Simulation summary

| Formula | Symmetry | Case | Theory | Remark | Result | observed |
|---|---|---|---|---|---|---|
| M-type lutetium tantalate | - | chromium replacing lutetium, 1 in every 4 substituted | BLYP | doubtful: it includes the strain energy of another functional's geometry | substitution energy E$_{sub}$ 5.83 eV | - |
| CsRb2MgBr5 | Immm | (100) surface, 5.2 Å film | HSE06 | - | ionization potential 6.18 eV | - |
| Ni3Cu | R-3m | (11-20) surface, 6.2 Å film | MEAM (force field) | - | surface energy 1.84 J/m² | - |
| ZnInAsTe(11$\bar{2}$0) surface | No. 160 | film thickness 8.6 Å | HSEsol+SOC | - | calculated lowest direct bandgap 1.650 eV | - |
| Ru$_4$Ni(001) surface | No. 71 | film thickness 13.1 Å | vdW-DF-cx | doubtful: it includes the strain energy of another functional's geometry | surface energy 3.35 J/m² | - |
| RuPt$_2$CuAl$_2$ | No. 115 | neutral aluminum self-interstitial, 24-atom simulation cell, with respect to the elemental phases | MACE-MPA-0 (machine-learned potential) | doubtful: it relaxed to a cell whose proportions differ from the given one's by over 8% | ΔE$_f$ -3.10 eV | - |
| orthorhombic inverse perovskite Ca$_3$SiO | No. 62 | - | PBE0 | - | calculated VBM–CBM gap 1.19 eV | band gap 0.87 eV (powder, diffuse reflectance) |
| Sr$_2$Au(001) surface | No. 58 | film thickness 6.7 Å | r2SCAN | - | surface energy 0.55 J/m² | - |
| Mo3Zn2N | P4132 | (001) surface, 10.1 Å film | r2SCAN+D3(BJ) | - | surface energy 3.00 J/m² | - |
| Pb$_2$Cd$_6$S$_3$Se$_5$ | No. 8 | nitrogen replacing sulfur (site 2 of 3), 1 in every 6 substituted | PBEsol | - | lattice parameter a 28.73 Å; b lattice parameter 4.255 Å; c lattice constant 7.474 Å; average distance from the impurity site to the 4 nearest atoms 2.171 Å; lattice volume change on a per-atom basis -3.970 % | - |
| Mn$_3$Fe$_5$Co | No. 44 | - | PBEsol | - | ΔE$_f$ 0.07 eV/atom | - |
| Au$_5$InGe | No. 123 | neutral vacant indium site, 28-atom simulation cell, with respect to the elemental phases | PBEsol | - | ΔE$_f$ 1.14 eV | - |
| Pd$_3$CuGa$_2$ | No. 15 | silver replacing copper, 1 in every 4 substituted | r2SCAN | - | D(E) averaged from about 0.4 eV below to about 0.4 eV above E$_F$ 0.253 states/eV per atom | - |
| V2MoMn | Fm-3m | - | PBEsol | - | lattice parameter a 5.884 Å; mass density 8.242 g/cc; average nearest-neighbor distance 2.548 Å; separation of the closest pair of atoms 2.548 Å | - |
| Na$_2$CdSiSe$_2$S$_2$ | No. 5 | - | HSE06 | - | mass density 3.691 g/cc; average nearest-neighbor distance 2.425 Å; lattice parameter a 9.351 Å; b lattice parameter 7.807 Å; c lattice constant 6.575 Å; β (conventional cell) 130.0 ° | - |
| NpOS(100) surface | No. 129 | film thickness 9.4 Å | r2SCAN | - | magnetic moment per atom 1.00 μB per atom | - |
| ordered W$_{0.2}$Mo$_{0.8}$Ge$_2$ | No. 69 | silicon replacing germanium (next to 5 Ge, 2 Mo and 3 W), 1 in every 30 substituted | r2SCAN+SOC | - | D(E) averaged from about 0.4 eV below to about 0.4 eV above E$_F$ 0.204 states/eV per atom | - |
| Nb$_2$IrPdSi$_2$(010) surface | No. 26 | film thickness 22.0 Å | r2SCAN+D3(BJ)-ATM | - | D(E) averaged from about 0.2 eV below to about 0.2 eV above E$_F$ 0.611 states/eV per atom | - |
| SnPb3Se4 | C2/m | - | r2SCAN+rVV10 | - | mean bond length at the Sn site for 3-fold coordination 2.707 Å | - |
| MgCdZn$_4$S$_2$Se$_4$ | No. 1 | - | HSE06 | - | ΔE$_f$ -0.96 eV/atom | - |
| Sn$_3$PtS$_8$ | No. 166 | - | TM | doubtful: it includes the strain energy of another functional's geometry | ΔE$_f$ -0.54 eV/atom | - |
| Ta$_5$Mo$_4$Fe | No. 123 | neutral vacant molybdenum site (8-fold site), supercell of 40 atoms | r2SCAN | - | mean radial displacement of the defect's first coordination shell (positive outward) -0.020 Å; largest displacement of a host atom 0.028 Å | - |
| rhombohedral Sc₄PdZnGa₂ | R-3m | - | PBEsol | without LO-TO splitting | top zone-centre optical mode 238 cm^-1 | - |
| Ba3In2O4S2 | I4/mmm | neutral S vacancy, 33-atom cell, from the pure elements | r2SCAN+rVV10 | - | ΔE$_f$ 2.90 eV | - |